Simulation summary

1. Al1 B5 N6 in Amm2: PBE+D2 calculated minimum vertical band gap 2.887 eV
2. Al3 As2 P1 in P3m1, +2.4% biaxial strain in the (0001) plane: GW (G₀W₀@PBE) calculated minimum vertical band gap 2.344 eV
3. LN-type ZnTiO₃: PBE+U calculated minimum vertical band gap 2.974 eV; vs measured: ZnTiO3 (R-3): band gap = 3.06 eV
4. sphalerite ZnTe, -0.75% biaxial strain in the (001) plane: DFT (PBE) calculated minimum vertical band gap 1.075 eV; vs measured: unstrained ZnTe (F-43m): band gap = 2.3 eV (bulk)
5. α-Ge₃N₄, at 16 GPa: HSE06@PBE calculated minimum vertical band gap 4.566 eV
6. alpha-Mg₃Sb₂, -1% biaxial strain in the (11-20) plane: MS2 (remark: doubtful: the gap is so narrow that the bands may be crossed or inverted) calculated minimum vertical band gap 1.315 eV
7. GaS in R3m, +3.6% uniaxial strain along [0001], other dimensions held: PBEsol+D3(BJ) calculated minimum vertical band gap 1.941 eV; vs measured: unstrained GaS (hexagonal layered, P63/mmc): smallest direct gap = 3.1 eV
8. ordered Hf₀.₂₅Zr₀.₇₅O₂ in I-42m, at 6 GPa: HSE06@PBE calculated minimum vertical band gap 6.150 eV
9. P2 Se5 in Fdd2, +1.2% biaxial strain in the (100) plane: hybrid DFT (HSE06) calculated minimum vertical band gap 1.327 eV
10. rock-salt ScN in Fm-3m: B3LYP calculated minimum vertical band gap 2.423 eV; vs measured: smallest direct gap = 2.1 eV (rock-salt)
11. SnS2, sheet, +1.6% uniaxial strain along a shortest lattice vector, other dimensions held: HSE06@PBE calculated minimum vertical band gap 2.607 eV
12. SiGe2N4 in P21/m, +4.5% shear strain between [001] and [010]: HSE06@PBE calculated minimum vertical band gap 4.166 eV
13. O5 Sn1 W1 in Pmn2₁, -1% biaxial strain in the (001) plane: DFT (PBE) calculated minimum vertical band gap 1.241 eV
14. As4 K2 S7 in C2/c: DFT (r2SCAN) calculated minimum vertical band gap 2.155 eV
15. Au1 P2 Sb1 Se6 in C2: HSE06@PBE calculated minimum vertical band gap 1.761 eV
16. Cd1 Pb1 S2 in Cm, -2.25% uniaxial strain along [001]: DFT (PBE) calculated minimum vertical band gap 1.442 eV
17. O4 Pb1 Ti1 in Cmmm, -1.2% biaxial strain in the (001) plane: hybrid DFT (HSE06) calculated minimum vertical band gap 2.540 eV
18. YNbO2Se2 in P-4m2: DFT (PBE) (remark: doubtful: the gap is so narrow that the bands may be crossed or inverted) calculated minimum vertical band gap 0.078 eV
19. Ga3AlSb4 in Amm2, -2% uniaxial strain along [010]: PBE0@PBE calculated minimum vertical band gap 1.510 eV
20. Li2O in Pn-3m: GW (G₀W₀@PBE) calculated minimum vertical band gap 5.007 eV
21. ScAlO3 in R-3c: HSEsol calculated minimum vertical band gap 5.732 eV
22. Ba1 Nb2 O11 P2 in R-3m: DFT (PBEsol) calculated minimum vertical band gap 1.734 eV; vs measured: band gap = 3.55 eV (powder, UV/Vis spectroscopy)
23. GeSi5 in P3m1, at 3 GPa: GFN1-xTB (tight binding) calculated minimum vertical band gap 1.141 eV
24. Mg1 O4 Si1 Zn1 in Imma, -1.6% biaxial strain in the (001) plane: DFT (PBEsol) calculated minimum vertical band gap 2.957 eV